Computed values

As measured, YPtSb (F-43m) has a band gap of 0.16 eV (high-temperature resistivity). half-Heusler YPtSb was studied in HSEsol, where its computed E_g^dir equals 1.04 eV, its ρ_calc equals 9.77 g cm⁻³ and its decomposition energy ΔE_d (compound minus competing phases) equals -202 meV per atom. Within HSE, In2P2O7 (P2_1/c) is found to have a computed E_g^dir of 4.79 eV. ordered Ta1.25Nb0.75O3 (P1) was studied in HSE, where its computed E_g^dir equals 1.11 eV, its computed fundamental gap including spin–orbit effects equals 0.97 eV, its ρ_calc equals 8.41 g cm⁻³ and its decomposition energy ΔE_d (compound minus competing phases) equals -2 meV per atom. Within r2SCAN+rVV10, Cu2InGaO4 (P-3m1) is found to have a computed E_g^dir of 1.52 eV. Within HSE, ZnHf2N2S2 (R-3m) is found to have a computed E_g^dir of 3.51 eV. Within HSE, Zn5O4F2 (Amm2) is found to have a computed E_g^dir of 2.89 eV. CuSbSe (Pnma) was studied in HSE, where its computed E_g^dir equals 0.60 eV. Within r²SCAN, MgAl3SiP5 (P21) is found to have a computed E_g^dir of 2.11 eV. Within HSE, rhombohedral BiAlO3 (R3c) is found to have a computed E_g^dir of 4.14 eV. ZnAlAsS (R3m) was studied in HSE, where its computed E_g^dir equals 2.27 eV and its computed fundamental gap including spin–orbit effects equals 2.17 eV. Within HSE, TlAl2As3 (Cc) is found to have a computed E_g^dir of 1.37 eV. CaIn2Se4 (Cccm) was studied in HSE, where its computed E_g^dir equals 2.64 eV. La3IrO7 (Cmcm) was studied in HSE, where its computed E_g^dir equals 1.38 eV. Within HSE, Ge5P6 (C2/m) is found to have a computed E_g^dir of 1.27 eV, a ρ_calc of 3.25 g cm⁻³ and a decomposition energy ΔE_d (compound minus competing phases) of 26 meV per atom. Within r2SCAN+U, CuNi3O4 (Cmmm) is found to have a computed E_g^dir of 1.45 eV. Within HSE, Mg5CdS6 (C2/m) is found to have a computed E_g^dir of 3.08 eV, a ρ_calc of 3.27 g cm⁻³ and a decomposition energy ΔE_d (compound minus competing phases) of 35 meV per atom. Within r2SCAN+rVV10, AlSi2P (R3m) is found to have a computed E_g^dir of 1.82 eV. Within HSE, Li2O (P4_2/mnm) is found to have a computed E_g^dir of 5.21 eV. Within HSE, CsInSb2As2 (C2221) is found to have a computed E_g^dir of 1.53 eV. BeSiSb2 (I-42d) was studied in HSE, where its computed E_g^dir equals 1.33 eV. PbSnS2 (P21/c) was studied in HSE, where its computed E_g^dir equals 1.60 eV. Ni5O8 (P2/m) was studied in r2SCAN+U, where its computed E_g^dir equals 1.23 eV.